First-principles data

formula & symmetry & system & method & result & measured \\
\hline
rhombohedral CoCu$_{3}$ & R$\bar{3}$m, no. 166 & biaxially strained by -4.5% in the (11$\bar{2}$0) plane & DFT-PBEsol & density of states within about 0.2 eV of the Fermi energy 0.672 states/eV per atom; ⟨v$_{F}$⟩ 4.120 10⁵ m/s; spin polarisation in the vicinity of the Fermi level -49.93 %; maximum site-projected spin moment 1.426 μB; strain-induced change in total energy 45.75 meV atom⁻¹; mean in-plane normal stress in the tension-positive convention -15.13 GPa & - \\
AgZn3 & P-6m2 & +3.6% biaxial strain in the (0001) plane & PBE+D4 & calculated energy gap 0.00 eV & unstrained Ag0.25Zn0.75 (alloy, P63/mmc): band gap 0 eV (a metal, no gap) \\
Ag3Al5 & P4/mmm & +1% biaxial strain in the (001) plane & WC & density of states within about 0.2 eV of the Fermi energy 0.337 states/eV per atom & - \\
trigonal MoSi$_{4}$C$_{5}$ & P3m1, no. 156 & under uniaxial strain of -1.5% in the [0001] direction & PW91 & calculated energy gap 0.00 eV & - \\
cubic Mg$_{4}$Ag$_{3}$Au & Im$\bar{3}$m, no. 229 & biaxially strained by -0.75% in the (001) plane & MACE-MPA-0 (machine-learned potential) & mean atomic volume 18.2 Å3/atom & - \\
orthorhombic LaNbO$_{4}$ & Cmmm, no. 65 & - & DFT-PBEsol & calculated E$_{g}$ (direct) 2.364 eV & LaNbO4 (monoclinic fergusonite, C2/c): band gap 4.35 eV (powder, UV-vis diffuse reflectance) \\
Pb2ZrGeO6 & Amm2 & -3.6% biaxial strain in the (100) plane & DFT-HSE06 & calculated E$_{g}$ (direct) 3.255 eV & - \\
InBAsP & Pmm2 & - & DFT-PBE & lowest optical phonon frequency at Γ (imaginary shown as negative) 70.31 1/cm & - \\